First-principles data

Q: What does HSE06 hybrid DFT give for scheelite LuNbO4 in I41/a (+1.6% biaxial strain in the (001) plane)?
A: The cell volume per atom is 12.3 Å³ per atom.

Q: What does LDA+SOC give for YbPd2Pt in P4/mmm (+1.6% biaxial strain in the (001) plane)?
A: The cell volume per atom is 16.1 Å³ per atom.

Task: estimate the r2SCAN meta-GGA result for ScCuTe₂ in R3̄m.
Answer: cell volume per atom 24.3 Å³ per atom

Task: estimate the DFT (PBEsol) result for Co₃CuAl₄ in P4/mmm (+1.2% [100] uniaxial strain).
Answer: cell volume per atom 11.7 Å³ per atom

Q: What does r2SCAN+SOC give for WRu₆Al₅ in Cmmm?
A: The cell volume per atom is 13.5 Å³ per atom.

Q: What does HSE06 hybrid DFT give for Ba₂Al₂O₅ in Immm?
A: The cell volume per atom is 22.5 Å³ per atom.

Q: What does DFT (PBEsol) give for Ag₃Cd₂F₇ in I4/mmm (external pressure of 16 GPa)?
A: The cell volume per atom is 12.8 Å³ per atom.

Task: estimate the r2SCAN meta-GGA result for CaO in Pm-3m (at 4 GPa).
Answer: cell volume per atom 12.0 Å³ per atom
When CaO (Fm-3m) at ambient pressure is measured, the volume is 13.95 Å³/atom (298 K, diffraction).

Task: estimate the GAM result for CuPS₃ in P4₂/mnm (external pressure of 4 GPa).
Answer: cell volume per atom 19.8 Å³ per atom

Task: estimate the HSE06 hybrid DFT result for Li8WSe3O16 in P2.
Answer: cell volume per atom 9.9 Å³ per atom

Task: estimate the r2SCAN+D3(BJ) result for Sc₂CI₂ in P3̄m1.
Answer: cell volume per atom 23.1 Å³ per atom

Task: estimate the r2SCAN+rVV10 result for molysite (FeCl3) in R-3 (remark: not the ground state).
Answer: cell volume per atom 22.9 Å³ per atom
Measurements on it find a volume of 23.04 Å³/atom (diffraction).

Q: What does MACE-MPA-0 (machine-learned potential) give for CrCo₇ in P4/mmm (under biaxial strain of +1.5% in the (001) plane)?
A: The cell volume per atom is 11.0 Å³ per atom.

Q: What does PET-OMat-S (machine-learned potential) give for Lu₃HfZn₂Al₆ in R3m?
A: The cell volume per atom is 18.5 Å³ per atom.

Task: estimate the DFT (PBEsol) result for Cr₃WTi₂C₆ in C2/m (-1.5% [010] uniaxial strain).
Answer: cell volume per atom 9.0 Å³ per atom

Q: What does DFT-LDA give for CuInI₄ in C2/m (external pressure of 4 GPa)?
A: The cell volume per atom is 28.2 Å³ per atom.

Task: estimate the r2SCAN meta-GGA result for CaFe₂Si₂ in I4/mmm (remark: doubtful).
Answer: cell volume per atom 15.6 Å³ per atom

Q: What does MACE-MPA-0 (machine-learned potential) give for SrNiCuSi in P63mc (+1.6% uniaxial strain along [11-20])?
A: The cell volume per atom is 19.6 Å³ per atom.

Task: estimate the DFT (PBEsol) result for RaCrS₂ in P4/nmm ((100)-layered antiferromagnetic order).
Answer: cell volume per atom 23.8 Å³ per atom

Q: What does r2SCAN meta-GGA give for LiGaMn₂O₆ in R3 (nonmagnetic calculation)?
A: The cell volume per atom is 8.9 Å³ per atom.

Task: estimate the r2SCAN meta-GGA result for In₂Ga₂Te₃S in Fmm2.
Answer: cell volume per atom 29.4 Å³ per atom

Q: What does rVV10 give for C₂H₉N₄O₄P in Cc (remark: doubtful: the cell isn't fully relaxed)?
A: The cell volume per atom is 9.0 Å³ per atom.
When it is measured, the volume is 9.31 Å³/atom (293 K, diffraction).

Task: estimate the DFT (PBEsol) result for Ba₂Y₂O₅ in P4/mmm.
Answer: cell volume per atom 17.6 Å³ per atom

Q: What does DFT (PBEsol) give for KGeBi in P63mc?
A: The cell volume per atom is 33.4 Å³ per atom.